First-principles data

## Co₂Hf₂InIr₂Sn [No. 115]
PET-OMat-S (machine-learned potential) results
bulk modulus: 153 GPa

## Sn8GaN4 [I4/m]
PBEsol results
density of states within about 0.4 eV of the Fermi level: 0.329 states/eV per atom

## Al₄As₅Ga [No. 82]
PBEsol results
volume: 22.9 Å³/atom

## SrAg2Al2 [P4/nmm]
PBEsol results
bulk modulus: 66 GPa

## AgAl5 [P4/mmm]
PBEsol results
volume: 16.3 Å³/atom

## AlAu₄GaLa₂Zn₂ [No. 21], applied [100]–[010] shear of +3.6%
r2SCAN+SOC results
calculated band gap: 0.00 eV

## GaAlN2 [C2/m]
PBEsol+D3 results
volume: 11.7 Å³/atom

## F₃H₃Mo [No. 160], under an applied pressure of 12 GPa
GW (G0W0 from PBE) results
calculated band gap: 4.76 eV

## tI16-B₂CO
HSE06 results
formation energy: -0.95 eV/atom

## GeSi [No. 187], -0.75% equibiaxial strain in (101̄0)
r2SCAN results
remark: without LO-TO splitting
highest zone-center phonon frequency: 477 cm-1
lab value: Si0.5Ge0.5 (diamond-type random alloy, Fd-3m): highest zone-centre phonon = 490 cm⁻¹ (film, 300 K, Raman scattering)

## WMnFeAl [F-43m]
PBEsol+SOC results
calculated band gap: 0.00 eV

## Au₆NbTaZn₄ [No. 123], under an applied pressure of 10 GPa
r2SCAN results
lattice constant a: 2.909 Å
lattice constant c: 43.59 Å
density: 15.46 g/cm³
mean distance to the nearest neighbour: 2.718 Å
shortest distance from Au to its first shell of neighbours: 2.688 Å
longest distance from Au to its first shell of neighbours: 2.909 Å

## YZnGa [Imm2]
r2SCAN results
formation energy: -0.65 eV/atom

## Ag₃Au₂ [No. 166]
SevenNet-l3i5 (machine-learned potential) results
lowest optical phonon at the zone centre (negative if imaginary): 29.24 cm⁻¹

## GeLaOZn₂ [No. 63]
PBEsol results
remark: doubtful: it relaxed to a cell whose proportions differ from the given one's by over 8%
density of states within about 0.2 eV of the Fermi level: 0.401 states/eV per atom

## Au₇Mn [No. 139]
PBEsol results
formation energy: 0.01 eV/atom